Crystal & Space group & System & Functional & Remark & Result & lab value \\
\hline
CrB-type ZrSi & - & neutral $\mathrm{H_{i}}$ defect, 24-site supercell & revPBE & doubtful: the average over energy may be far from the value at the Fermi level itself, and can even change the other way & density of states within about 0.4 eV of the Fermi energy 0.339 states/eV per atom & - \\
(11$\bar{2}$0)-oriented ZnSiN$_2$ surface & R$\bar{3}$m & 4.2 Å thick & PBEsol & - & surface energy γ 2.63 J/m2 & - \\
Ag$_3$CaLi$_2$ & P$\bar{3}$m1 & - & PBE+D3(BJ) & - & calculated E$_g$ 0.00 eV & - \\
TiSeTe & P$\bar{3}$m1 & neutral $\mathrm{V_{Ti}}$ defect, biaxial ε$_∥$ = +1%, (0001) plane in the ordered lattice's basis, cell size 24 atoms, μ$_i$ at pure-element values & PET-OMAD-S (machine-learned potential) & doubtful: it includes the strain energy of another functional's geometry & formation enthalpy 3.54 eV & - \\
Cu$_3$InO$_2$ & R$\bar{3}$m & - & WC & - & calculated E$_g$ 0.00 eV & - \\
(10$\bar{1}$0)-oriented NbTa$_2$N$_3$ surface & P$\bar{6}$2m & 18.0 Å thick & PBE & - & work function φ 4.72 eV & - \\
Sn$_2$Si$_4$C$_3$Ge$_3$ & Pmm2 & neutral $\mathrm{C_{i}}$ defect, 24-site supercell & PBE & - & density of states within about 0.4 eV of the Fermi energy 0.062 states/eV per atom & - \\
PdPt$_3$Si$_4$ & Pm & $\mathrm{Ge_{Si}}$ defect (site 3 of 4), on 1 of 16 sublattice sites & PBEsol & - & density of states within about 0.4 eV of the Fermi energy 0.247 states/eV per atom & - \\
K$_3$ClI$_2$ & P$\bar{3}$m1 & $\mathrm{Te_{I}}$ defect, on 1 of 8 sublattice sites & r²SCAN+D3(BJ) & - & total magnetic moment per cell 1 μB; largest local spin magnetic moment μ$_{spin}$ 0.641 μB & - \\
(111)-oriented cubic Ag$_2$O surface & Pn$\bar{3}$m & 11.1 Å thick & PBE & - & ionization potential 5.08 eV & - \\
CoPt & P2/m & - & PBEsol & - & heat of formation -0.04 eV/atom & CoPt (P4/mmm): formation enthalpy = -25 kJ/mol (thermochemical compilation) \\
(110)-oriented Heusler Co$_2$MnSi surface & Fm$\bar{3}$m & 3.9 Å thick & PBEsol & - & density of states within about 0.2 eV of the Fermi energy 0.893 states/eV per atom; spin polarization around the Fermi energy 8.30 %; largest local spin magnetic moment μ$_{spin}$ 3.287 μB & - \\